Simulation summary

| compound | space group | system | method | average volume per atom [Å³/atom] | measured |
|---|---|---|---|---|---|
| cubic RuSe2 | - | - | PET-OMAD-S (machine-learned potential) | 17.2 | volume = 17.42 Å³/atom (diffraction) |
| B2 LuAu | - | - | DFT (PBE) | 21.8 | volume = 21.35 Å³/atom (diffraction) |
| RuIrAgCu | P3m1 | - | revPBE | 14.8 | - |
| bcc Rb | - | +2.4% equibiaxial strain in (111) | MACE-MPA-0 (machine-learned potential) | 90.1 | unstrained Rb (Im-3m): volume = 88.23 Å³/atom (77 K, diffraction) |
| zinc-blende ZnSe | F-43m | +1.5% biaxial strain in the (001) plane | PET-MAD-S 1.6 (machine-learned potential) | 23.0 | unstrained ZnSe (F-43m): volume = 22.76 Å³/atom (diffraction) |
| TlBiSe2 | R-3m | - | r2SCAN meta-GGA | 30.1 | - |
| CaZn2Sb2 | P-3m1 | - | PBE+D3(BJ) | 25.0 | volume = 25.50 Å³/atom (diffraction) |
| NaN3 | R-3m | +1.6% equibiaxial strain in (0001) | r2SCAN meta-GGA | 14.5 | - |
| PtS | P42/mmc | -1.5% biaxial strain in the (001) plane | r2SCAN+rVV10 | 18.2 | unstrained PtS (P42/mmc): volume = 18.36 Å³/atom (diffraction) |
| pyrite-type PtSb2 | Pa-3 | - | DFT (PBE) | 23.3 | volume = 22.28 Å³/atom (diffraction) |
| GaInP2 | P3m1 | - | GFN1-xTB (tight binding) | 24.1 | - |
| GaAl2Sb2As | I-4m2 | - | PET-MAD-S 1.6 (machine-learned potential) | 27.0 | - |
| LiNO3 | R-3c | - | LAK | 9.3 | - |
| rock-salt SrS | Fm-3m | - | revTPSS | 27.6 | volume = 27.27 Å³/atom (diffraction) |
| K2PdBr4 | P4/mmm | +1% uniaxial strain along [001] | r2SCAN meta-GGA | 34.2 | unstrained K2PdBr4 (P4/mmm): volume = 33.79 Å³/atom (diffraction) |
| nickeline (NiAs) | P63/mmc | - | DFT (PBEsol) | 13.9 | volume = 14.07 Å³/atom (diffraction) |
| CrB-type NiB | - | at a pressure of 9 GPa | DFT (PBEsol) | 7.6 | NiB (Cmcm) at ambient pressure: volume = 8.02 Å³/atom (diffraction) |
| argutite (GeO2) | - | at a pressure of 3 GPa | r2SCAN+D3(BJ) | 9.2 | GeO2 (P42/mnm) at ambient pressure: volume = 9.26 Å³/atom (diffraction) |
| Zr2N2S | P-3m1 | +1.5% equibiaxial strain in (0001) | r2SCAN meta-GGA | 14.9 | unstrained Zr2N2S (P-3m1): volume = 14.43 Å³/atom (diffraction) |
| Tl2Bi2TeSe3 | Cm | - | DFT (PBEsol) | 30.0 | - |
| TiS | P-6m2 | - | DFT (PBEsol) | 14.3 | TiS (R-3m): volume = 14.86 Å³/atom (diffraction) |
| geikielite (MgTiO3) | R-3 | - | DFT (PBEsol) | 10.2 | volume = 10.25 Å³/atom (diffraction) |
| zinc blende BP | F-43m | - | PET-OMAD-S (machine-learned potential) | 11.5 | volume = 11.77 Å³/atom (diffraction) |
| antifluorite Be2C | - | at a pressure of 10 GPa | RPBE | 6.7 | Be2C (Fm-3m) at ambient pressure: volume = 6.77 Å³/atom (diffraction) |
| Pt2Si | I4/mmm | at 5 GPa | DFT (PBEsol) | 15.0 | Pt2Si (I4/mmm) at ambient pressure: volume = 15.49 Å³/atom (diffraction) |
| GaAlP2 | P3m1 | -2% biaxial strain in the (0001) plane | rev-vdW-DF2 | 20.0 | - |
| rock salt BaO | Fm-3m | - | rigid-ion Morse (force field) | 20.8 | - |
| fluorite-type AuGa2 | - | - | PET-OMat-S (machine-learned potential) | 19.8 | volume = 18.57 Å³/atom (diffraction) |
| cubic SrF2 | Fm-3m | -1.2% biaxial strain in the (001) plane | DFT (PBE) | 16.8 | unstrained SrF2 (Fm-3m): volume = 15.54 Å³/atom (diffraction) |
| zinc blende Si0.5Ge0.5 | F-43m | -0.5% equibiaxial strain in (001) | GFN1-xTB (tight binding) | 23.0 | - |
| CaCd2P2 | P-3m1 | - | DFT (PBEsol) | 21.7 | volume = 22.28 Å³/atom (diffraction) |
| Li2AuSn | F-43m | at a pressure of 8 GPa | PET-OMAD-S (machine-learned potential) | 15.1 | Li2AuSn (F-43m) at ambient pressure: volume = 16.68 Å³/atom (diffraction) |